DFT results

InGaO3 (R-3c, No. 167); HSE06@PBE; computed band gap: 2.65 eV; vs measured: InGaO3 (β-Ga2O3 type, C2/m): band gap = 3.3 eV (approximate)
FeCo5Pt6 (Cmmm); MACE-MPA-0 (machine-learned potential); K0: 230 GPa
HgZn3Se2Te2 (Pmm2, No. 25), +0.5% uniaxial strain along [100]; PBEsol (remark: doubtful: the gap is so narrow that the bands may be inverted); hole eff. mass (directional harmonic avg.): 0.087 m0
GdIr4B4 (P42/n, No. 86); PBE+U; lattice constant a: 7.658 Å; cell parameter along the c axis: 3.989 Å; vs measured: a = 7.571, c = 3.979 Å (NdCo4B4 type, X-ray diffraction)
InSbTe3 (C2/m); vdW-DF-cx; N(E) within ~0.4 eV of EF: 0.307 states/eV per atom; ΔE vs. P-1 order: 1.903 meV/atom
MoNi (R-3m, No. 166); PET-OMat-S (machine-learned potential); volume per atom: 13.5 Å³ per atom
rhombohedral BiFeO3, +3.6% biaxial strain in the (0001) plane; WC; magnetic moment: 0.00 μB/atom; vs measured: BiFeO3 (perovskite): saturation moment per atom = 0.01 μB (in a saturating field, 5 K, weak ferromagnetism of canted antiferromagnet, epitaxial film, SQUID magnetometry)
BiBr3, freestanding sheet; PBE+D3; electron affinity χ: 4.32 eV
anatase-type SnO2 (I41/amd, No. 141), +2% uniaxial strain along [001]; LDA (remark: without LO-TO splitting); highest-frequency Γ mode without LO–TO splitting: 753 cm⁻¹; vs measured: unstrained SnO2 (rutile, P42/mnm): highest zone-centre phonon = 782 cm⁻¹ (single crystal, B2g, Raman active)
BaFe2HfO6 (R3, No. 146); LDA (VWN)+U; magnetic moment: 0.00 μB/atom
TiSiO4 (Cmmm, No. 65); PET-OMat-S (machine-learned potential) (remark: without LO-TO splitting); highest-frequency Γ mode without LO–TO splitting: 830 cm⁻¹
wurtzite ZnSe, +2% biaxial strain in the (0001) plane, other dimensions held; LDA; computed band gap: 0.80 eV; vs measured: unstrained ZnSe (P63mc): band gap = 2.79 eV (single crystal, 295 K, photoconductivity maximum)
HgZnTe2 (R3m, No. 160); AM05; volume per atom: 32.0 Å³ per atom
Au (Im-3m, No. 229); LDA; volume per atom: 16.9 Å³ per atom; vs measured: Au (Fm-3m): volume = 16.96 Å³/atom (diffraction)
R8 Ge (R-3, No. 148), -0.75% biaxial strain in the (11-20) plane; PBEsol; volume per atom: 20.4 Å³ per atom; vs measured: unstrained Ge (Fd-3m): volume = 22.64 Å³/atom (298 K, diffraction)
B5P2As2Sb (Imm2, No. 44); PBEsol; hole eff. mass (directional harmonic avg.): 0.255 m0; arithmetic mean of the Voigt and Reuss shear moduli: 125.8 GPa; Young's modulus E in the Hill approximation: 291.6 GPa; VRH Poisson's ratio: 0.159; Vickers hardness (empirical model): 19.00 GPa
Ag5FBr4 (I4/mmm, No. 139); GFN1-xTB (tight binding); volume per atom: 24.6 Å³ per atom
YSc2Al3N6 (C2/m, No. 12); PBE; hole eff. mass (directional harmonic avg.): 0.296 m0
LiNbNCl (P-6m2, No. 187), +1.6% biaxial strain in the (0001) plane; PBE+D3(BJ); strain along the (0001) plane normal: -0.329 %
Ga4P2AsSb (P-42m); LDA; formation energy from the elements: -0.28 eV per atom
MgCoO2 (Cm, No. 8); PET-OMat-S (machine-learned potential); volume per atom: 12.3 Å³ per atom
GaAl2N3 (P-3m1, No. 164), -1.2% biaxial strain in the (0001) plane; PBE; lattice constant a: 2.893 Å; cell parameter along the c axis: 14.40 Å; mass per unit volume: 5.270 g/cm^3; mean NN distance: 2.050 Å; min. N–1NN distance: 2.031 Å; maximum first-shell N–neighbour separation r_max: 2.098 Å
CSi7 (P3m1, No. 156), at 6 GPa; PET-OMat-S (machine-learned potential); volume per atom: 16.8 Å³ per atom
YbGePI (R3m, No. 160); rev-vdW-DF2; mass per unit volume: 6.297 g/cm^3; mean NN distance: 2.782 Å; lattice constant a: 3.984 Å; cell parameter along the c axis: 23.23 Å; average of the 3 shortest interatomic distances from the I site: 3.069 Å